First-principles data

Calculations on Ga2AlN2Sb [P3m1] with PBEsol yield a formation energy of -0.54 eV per atom.

With PBE, we obtain for CaZrO3 [Cm] (-2.4% biaxial strain in the (010) plane) an energy relative to the unstrained cell of 8.138 meV/atom and a mean in-plane stress, positive in tension of -4.369 GPa.

With PET-OMat-S (machine-learned potential), we obtain for Ca2ZrPtO6 [C2/m] a volume of 12.4 Å³ per atom.

With PBE, we obtain for ordered Mg0.5Cd0.5SnO3 [R3] (biaxially strained by +2% in the (0001) plane) a mean electron effective mass of 0.21 electron masses.

With LDA, we obtain for spinel zinc gallium oxide ([111] axis strained by +3.6%, remaining dimensions unchanged) an energy relative to the unstrained cell of 14.10 meV/atom and a uniaxial stress, positive in tension of 12.03 GPa.

With PBEsol0, we obtain for Li2BiNbO6 [R3] a calculated smallest direct gap of 3.571 eV.

With PBEsol, we obtain for LiAgF2 [Cm] (uniaxially strained by -2.4% along [100]) a calculated band gap of 0.82 eV.

Experimentally, unstrained CsCu2I3 (Cmcm) has a volume of 34.94 Å³/atom (diffraction). With PET-OMat-S (machine-learned potential), we obtain for CsCu2I3 [Cmcm] (biaxially strained by +1.5% in the (010) plane) a volume of 38.2 Å³ per atom.

With r2SCAN, we obtain for Sc2Ta2Al3 [P6/mmm] a density of states within about 0.2 eV of the Fermi level of 0.536 states/eV per atom.

Calculations on Ba3VMnO8 [R3m] with LDA+U yield a net magnetic moment of 0.15 μB per atom.

Calculations on RbHgF3 [Pm-3m] (biaxially strained by +2% in the (001) plane) with PBE yield an energy relative to the unstrained cell of 3.505 meV/atom and a mean in-plane stress, positive in tension of 1.661 GPa.

With BLYP, we obtain for Co3NiGe4 [R3] (+0.8% biaxial strain in the (0001) plane) a volume of 14.2 Å³ per atom.